Hg3SSeTe (Imm2)
functional: PBEsol
lowest zone-centre optic mode frequency (negative when imaginary): 16.35 cm^-1

Co2NiSn3 (C2/m)
functional: PBEsol
volumetric mass density: 9.308 g/cm^3
average nearest-neighbor distance: 2.536 Å
lattice parameter along the a axis: 8.915 Å
unit-cell parameter b: 3.984 Å
lattice parameter c: 5.362 Å
lattice parameter β (conventional cell): 93.56 degrees

CuAl2-type iron digermanide, (110) in-plane biaxial strain of +2.4%
functional: LAK
density of states within about 0.2 eV of the Fermi energy: 0.324 states/eV per atom
spin polarisation near the Fermi level: 17.83 %
largest single-site spin moment (m_max): 2.402 μ_B
experiment: unstrained FeGe2 (I4/mcm): ordered moment = 1 μB (for Fe, 4.2 K, approximate)

YAgTeSe (Cmm2)
functional: PBEsol
remark: doubtful
static εr: 19.7

TaRhCo (P63/mmc), (0001) in-plane biaxial strain of +1.5%
functional: r2SCAN
density of states within about 0.2 eV of the Fermi energy: 0.945 states/eV per atom
E_strain: 10.62 meV atom⁻¹
average in-plane stress (tensile positive): 7.993 GPa

antiperovskite Ca3SnO (Pm-3m), -3% uniaxial strain along [111]
functional: r²SCAN0
volume per atom: 21.9 A^3/atom
experiment: unstrained Ca3SnO (Pm-3m): volume = 22.59 Å³/atom (diffraction)

monoclinic AgCNS
functional: HSE06
theoretical E_gap: 3.52 eV
experiment: AgCNS (C2/c): band gap = 3.4 eV (powder, nanostructure, diffuse reflectance)

Ca3MgPBiI2 (Pm)
functional: HSE06
theoretical Eg^dir: 1.067 eV

Ge3Ga3Sb3SeS2 (P31m), +2% uniaxial deformation along [11-20]
functional: MACE-MPA-0+D3(BJ) (machine-learned potential)
remark: without LO-TO splitting
highest-frequency Γ mode without LO–TO splitting: 239 cm^-1

ZnIn4N4S (R3m), +1% biaxial strain in the (0001) plane
functional: r2SCAN
volume per atom: 16.5 A^3/atom

Cd4ZnTe5 (Imm2)
functional: PBEsol
volume per atom: 32.8 A^3/atom

RbAgGaF6 (C2)
functional: HSE06
E_f: -2.22 eV atom⁻¹